As measured, CdMoTeO6 (P-421m) has a volume of 14.05 Å³/atom (diffraction). Within BEEF-vdW, CdMoTeO₆ (space group P-42₁m, #113) is found to have a volume of 15 Å³ per atom. In the lab, La4Ni3O10 (Cmce) shows a volume of 12.16 Å³/atom (diffraction). orthorhombic Ruddlesden–Popper La₄Ni₃O₁₀ (space group Cmce, #64) was studied in r2SCAN+U, where its volume equals 12 Å³ per atom.